Computed values

| Crystal | Symmetry | Case | Functional | Calculated electronic band gap [eV] | lab value |
|---|---|---|---|---|---|
| Al5Sb3Se3 | Pmm2 | - | PBE0 | 2.10 | - |
| Bi3AlTe6 | R3m | - | r2SCAN+D4 | 0.22 | - |
| GaAl2N3 | Imm2 | -0.75% strain applied along the [001] axis | GLLB-SC | 5.19 | GaAl2N3 (alloy, P63mc): band gap = 4.87 eV (film, optical transmittance and reflectance) |
| Nb4TaMo | P-3m1 | - | hybrid DFT (HSE06) | 0.00 | - |
| Ca4GaSn | P4/mmm | - | hybrid DFT (HSE06) | 0.00 | - |
| ordered Hf0.5Ti0.5SnC2 | P3m1 | - | DD-PBE0 | 1.59 | - |
| BaCaS2 | R-3m | +1.6% biaxial strain in the (0001) plane, other dimensions held | DD-r2SCANH | 3.85 | - |
| LiCuGa2Se3S | P1 | - | rMS-RPBEl | 1.38 | - |